Simulation summary

When Hf5InN6 (C2/m) is calculated with r2SCAN meta-GGA, the calculated bandgap is 0.00 eV.

In the lab, SnO (P4/nmm) shows a band gap of 0.7 eV. When SnO (Cmce, orthorhombic) (optimized starting from the Cmca phase) is calculated with r2SCAN+D3(BJ), the calculated bandgap is 1.69 eV.

When KLaSn2O6 (P4/mmm) is calculated with BLYP+D3(BJ), the calculated bandgap is 0.82 eV.

When MgK2C2O6 (R-3m, rhombohedral) is calculated with DFT (PBEsol), the calculated bandgap is 4.07 eV.